Computed values

Formula	Space group	System	Functional	Remark	Result	lab value
ZnN6	P21/c	+1.5% uniaxial strain along [010], other dimensions held	rVV10	without LO-TO splitting	maximum zone-center phonon frequency (no LO-TO splitting) 2175 1/cm	-
Au2HgGeTe4	I-42m, No. 121	-	MACE-MPA-0 (machine-learned potential)	-	ΔEf -0.10 eV per atom	-
AuCu	I4_1/amd, No. 141	-	GGA-PBEsol	-	density of electronic states g(E) within roughly 0.2 eV on either side of the Fermi level 0.299 states/eV per atom; avg. Fermi velocity vF 10.26 10⁵ m/s	-
ZrTiAg	I4mm, No. 107	-	HSE	-	Debye temperature from elastic constants 334.7 K	-
Sn3VS7Te	P3m1, No. 156	using the Sn3ZrS7Te cell parameters	HSE06+D3(BJ)	-	magnetic moment per atom 0.10 μ_B/atom	-
ZrAl	P4/mmm, No. 123	-	r²SCAN	-	resistivity–mean free path product in the basal plane 8.708 10⁻¹⁶ Ω m²; ρλ figure of merit for c-axis transport 13.76 10⁻¹⁶ Ω m²	-
Ti3Ag	P4/mmm, No. 123	-	GGA-PBEsol	without LO-TO splitting	maximum zone-center phonon frequency (no LO-TO splitting) 279 1/cm	-
CaNi3ZnAl	P2/m	-1.5% uniaxial strain along [100], other dimensions held	GGA-PBEsol	-	density of electronic states g(E) within roughly 0.2 eV on either side of the Fermi level 0.557 states/eV per atom; E(ε) − E(0) 1.956 meV atom⁻¹; stress along the uniaxial loading direction (positive for tension) -2.950 GPa	-
MgZr2Au	P4mm, No. 99	-	GGA-PBEsol	-	ρ0λ averaged over transport directions 17.65 10⁻¹⁶ Ω m²; resistivity–mean free path product in the basal plane 17.98 10⁻¹⁶ Ω m²; ρλ figure of merit for c-axis transport 17.02 10⁻¹⁶ Ω m²; Poisson's ratio (Voigt–Reuss–Hill average) 0.305; longitudinal wave speed cL in a polycrystal 4.045 km s⁻¹; transverse sound velocity vt of the polycrystalline aggregate 2.144 km s⁻¹	-
MgMnCr4Se8	F-43m, No. 216	-	MACE-MPA-0 (machine-learned potential)	-	longitudinal wave speed cL in a polycrystal 4.290 km s⁻¹; transverse sound velocity vt of the polycrystalline aggregate 2.021 km s⁻¹; Debye temperature from elastic constants 241.3 K	-
Y3Lu3WO12	R3	-	GGA-PBEsol	-	ΔEf -3.40 eV per atom	-
titanium monosilicide	Cmcm, No. 63	-	r²SCAN	-	density of electronic states g(E) within roughly 0.2 eV on either side of the Fermi level 0.360 states/eV per atom; avg. Fermi velocity vF 3.450 10⁵ m/s	-
Mg3Cu3S4Te2	P3m1, No. 156	at a pressure of 4 GPa	r²SCAN	-	a-axis length 3.818 Å; cell parameter along the c axis 20.10 Å; volumetric mass density 4.235 g/cm^3; mean nearest-neighbour distance 2.347 Å; minimum first-shell distance around S 2.238 Å; longest S–neighbour distance in the first coordination sphere 2.349 Å	-
NdPdGa6	P4/mmm	-	GGA-PBEsol	-	density of electronic states g(E) within roughly 0.2 eV on either side of the Fermi level 1.195 states/eV per atom; electron spin polarization in an energy window around EF 73.43 %; highest spin magnetic moment among all atomic sites 3.147 μB	-
Pb2O3	P21/c	+1% uniaxial strain along [100]	SevenNet-l3i5 (machine-learned potential)	-	E(ε) − E(0) 0.497 meV atom⁻¹; stress along the uniaxial loading direction (positive for tension) 0.977 GPa	-
Mg2AuAl3	R-3m, No. 166	-	vdW-DF-cx	-	average volume per atom 18.4 A^3/atom	-
SrBi2O4	R-3m, No. 166	-	r2SCAN+rVV10	-	a-axis length 3.966 Å; cell parameter along the c axis 29.43 Å; volumetric mass density 7.078 g/cm^3; mean nearest-neighbour distance 2.165 Å	SrBi2O4 (C2/m): density = 7.392 g/cm³ (from XRD lattice parameters)
CaZn4	I4/mmm, No. 139	-	HSE	-	frequency of the lowest Γ-point optical mode (negative values denote imaginary frequencies) 68.09 1/cm	-
Hf2ZrTe4SSe	Cm, No. 8	-	rVV10	-	ΔEf -1.01 eV per atom	-
ScNi4Al	Cmmm, No. 65	-	MACE-MPA-0 (machine-learned potential)	-	Voigt–Reuss–Hill shear modulus 69.33 GPa; Young's modulus E in the Hill approximation 179.7 GPa; Poisson's ratio (Voigt–Reuss–Hill average) 0.296; longitudinal wave speed cL in a polycrystal 6.125 km s⁻¹; transverse sound velocity vt of the polycrystalline aggregate 3.296 km s⁻¹; Debye temperature from elastic constants 462.4 K	-
half-Heusler LiAlGe	-	-	HSE12s	-	calculated smallest valence-to-conduction band gap at the same k-point 2.187 eV	-
AlAs	P4/nmm	-	rVV10	-	frequency of the lowest Γ-point optical mode (negative values denote imaginary frequencies) 98.05 1/cm	-
cobalt digermanide	Pnnm, No. 58	-	mBEEF	doubtful: it includes the strain energy of another functional's geometry	total-energy difference E − E_I4/mcm 59.65 meV atom⁻¹	-
MgRuPdIn	F-43m, No. 216	-2.4% (111) biaxial strain	GGA-PBEsol	without LO-TO splitting	maximum zone-center phonon frequency (no LO-TO splitting) 308 1/cm	-
W2SO5	P4mm, No. 99	+0.5% (110) biaxial strain	PBE0	-	calculated smallest valence-to-conduction band gap at the same k-point 2.578 eV	-
AlB2P3	P3m1	at 12 GPa	r²SCAN	without LO-TO splitting	maximum zone-center phonon frequency (no LO-TO splitting) 813 1/cm	-
Hf2ZrSe5Te	Cm, No. 8	-	vdW-DF-cx	-	density of electronic states g(E) within roughly 0.4 eV on either side of the Fermi level 0.168 states/eV per atom	-
Mg3Cu3In	R-3m, No. 166	-	PET-OMat-S (machine-learned potential)	-	bulk modulus 60 GPa	-
strontium carbonate	Imm2, No. 44	-	HSE	-	average volume per atom 13.9 A^3/atom	SrCO3 (Pnma): volume = 12.95 Å³/atom (diffraction)
Sc4AsP2Te	Cmmm, No. 65	-	HSE	-	frequency of the lowest Γ-point optical mode (negative values denote imaginary frequencies) 106.2 1/cm	-
MgCu4P2	P42/mnm	-0.8% biaxial strain in the (001) plane	r²SCAN	-	frequency of the lowest Γ-point optical mode (negative values denote imaginary frequencies) 80.76 1/cm	-
In3Ga2Al2P7	R3m	-	r²SCAN	-	frequency of the lowest Γ-point optical mode (negative values denote imaginary frequencies) 37.57 1/cm; orientation-averaged phonon thermal conductivity at room temperature 31.27 W/mK; lattice thermal conductivity perpendicular to the c axis at room temperature 37.35 W/mK; phonon thermal conductivity along the c-axis at room temperature 19.11 W/mK; Tr(κL)/3 at room temperature with zero isotopic mass variance 31.78 W/mK	-